Simulation summary

[DFT (PBEsol)] trigonal InGaAl2P4 [P3m1, No. 156], +3% biaxial strain in the (0001) plane: calculated minimum vertical band gap = 0.756 eV
[DFT (PBEsol)] hexagonal HfTaAl3C4 [P-6m2, No. 187], -1.6% uniaxial strain along [1-100]: a-axis length = 3.257 Å, unit-cell edge length c = 21.75 Å, density = 8.031 g/cm³, mean nearest-neighbour (NN) spacing = 2.055 Å, minimum first-shell distance around Ta = 2.212 Å, maximum distance from Ta to its first-shell neighbors = 2.415 Å
[DFT-LDA] monoclinic Pb7Se6Te [C2/m, No. 12] (remark: without LO-TO splitting): highest optical phonon frequency at Γ = 143 1/cm
[MACE-MPA-0 (machine-learned potential)] cubic Ti4C3N [Pm-3m, No. 221]: softest optical mode frequency at q = 0 (negative if unstable) = 231.5 1/cm
[DFT (PBEsol)] orthorhombic MnPtNi2 [Pmm2, No. 25], +1% biaxial strain in the (001) plane: a-axis length = 2.727 Å, unit-cell edge length b = 4.211 Å, unit-cell edge length c = 4.329 Å, density = 12.28 g/cm³, mean nearest-neighbour (NN) spacing = 2.518 Å, minimum first-shell distance around Mn = 2.509 Å
[r²SCANh] rhombohedral Sc2InAlO6 [R3, No. 146], on the lattice of Sc2GaAlO6: calculated electronic band gap = 5.76 eV
[DFT (PBEsol)] tetragonal Hf5C2N3 [I4/mmm, No. 139], -2.4% uniaxial strain along [001]: average lateral strain = 0.369 %
[PET-OMat-S (machine-learned potential)] LiNbO3-type LiTaO3: bulk modulus = 123 GPa; vs measured: bulk modulus = 124.6 GPa (single crystal, 298 K, constant E, Reuss value from measured single-crystal elastic constants)
[HSE06@PBE] trigonal Ga5AlP6 [P3m1, No. 156], -0.5% biaxial strain in the (0001) plane: calculated minimum vertical band gap = 2.233 eV
[DFT (PBE)] cubic MgTlH3 [Pm-3m, No. 221]: hole effective mass (harmonic mean over directions) = 0.411 m_e, isotropic shear modulus μ (Hill approximation) = 28.48 GPa, E_VRH = 68.72 GPa, C11 = 66.09 GPa, C12 = 25.46 GPa
[WC] CsCl-type LiAu [Pm-3m] (remark: doubtful: it includes the strain energy of another functional's geometry): E_form = -0.51 eV atom⁻¹
[SCAN] trigonal Mo2S2SeTe [P3m1, No. 156], -1% uniaxial strain along [0001]: calculated minimum vertical band gap = 0.463 eV
[DFT (r2SCAN)] Zr2S3Se, atomically thin sheet, +0.8% biaxial strain in its plane: ionization potential (IP) = 7.01 eV
[rigid-ion Morse (force field)] BaCaTi2O6 [Amm2], -1.5% biaxial strain in the (001) plane (remark: doubtful): E(ε) − E(0) = 6.215 meV per atom, mean biaxial stress (tension positive) = -5.615 GPa
[DFT (PBE)] trigonal CdZnS2 [P3m1, No. 156], -1.5% biaxial strain in the (0001) plane: V/N = 22.6 Å³/atom
[HSE06@PBE] trigonal SnSiC2 [P3m1, No. 156], -3% uniaxial strain along [0001], other dimensions held: calculated minimum vertical band gap = 3.034 eV
[DFT (PBEsol)] cubic NbC, at 1.5 GPa: V/N = 10.9 Å³/atom; vs measured: NbC (Fm-3m) at ambient pressure: volume = 11.16 Å³/atom (diffraction)
[DFT (PBE)] BaSrRuO4 [I4mm]: V/N = 15.0 Å³/atom
[DFT (PBE)] hexagonal LuZn3PAs2 [P-6m2, No. 187] (remark: doubtful): hole effective mass (harmonic mean over directions) = 0.154 m_e
[DFT (PBEsol)] monoclinic Nb3WNi4Si4 [Pm, No. 6]: density of states within about 0.4 eV of the Fermi energy = 0.567 states/eV per atom
[GW (G0W0@PBE)] trigonal InBN2 [P3m1, No. 156]: calculated electronic band gap = 1.62 eV
[DFT (r2SCAN)] AuHg3 [Pm-3n]: V/N = 22.1 Å³/atom
[DFT (PBE)] β-Mn2V2O7 [C2/m, No. 12], +1.5% uniaxial strain along [100]: highest spin moment of any atom = 4.253 μB, E(ε) − E(0) = 0.449 meV per atom, axial stress under uniaxial loading (tensile positive) = 0.856 GPa; vs measured: unstrained Mn2V2O7 (alpha, triclinic, P-1): ordered moment = 5.19 μB (single crystal, for Mn, 4 K, single-crystal neutron diffraction refinement)
[MACE-MPA-0 (machine-learned potential)] monoclinic InGa4AlN6 [Cm, No. 8], +2% uniaxial strain along [100], other dimensions held: E(ε) − E(0) = 4.357 meV per atom, axial stress under uniaxial loading (tensile positive) = 5.681 GPa